Simulation summary

Calculations on CeOSe (F-43m) with DFT (LDA) (remark: doubtful) yield a static dielectric constant κ of 155.7.
As measured, unstrained Ni3S2 (R32) has a volume of 13.50 Å³/atom (diffraction). Calculations on Ni3S2 (R32) (-3% biaxial strain in the (0001) plane) with MACE-MPA-0 (machine-learned potential) yield a volume per atom of 13.0 A^3/atom.
With DFT (r2SCAN), we obtain for SnWO5 (Pmn21) a volume per atom of 14.1 A^3/atom.
With PBE+D3(BJ), we obtain for ordered In0.5Al0.5N (P3m1) (+1% isotropic strain within the (0001) plane) a mh* (harmonic average over directions) of 0.425 m₀.
Calculations on FeMnGe2 (P21) (under uniaxial strain of +1.6% in the [100] direction) with PET-OMat-S (machine-learned potential) yield a volume per atom of 13.3 A^3/atom.
With WC, we obtain for Al3AgCo2 (Cm) (pressurized to 3 GPa) a density of states within about 0.2 eV of the Fermi energy of 0.540 states/eV per atom.
Calculations on Ag2HgGeS4 (I-4) with DFT-PBEsol yield a volume per atom of 22.6 A^3/atom.
With DFT (r2SCAN), we obtain for Ir7Pt (Cmmm) a distance from platinum to the furthest atom in its first coordination sphere of 2.740 angstrom.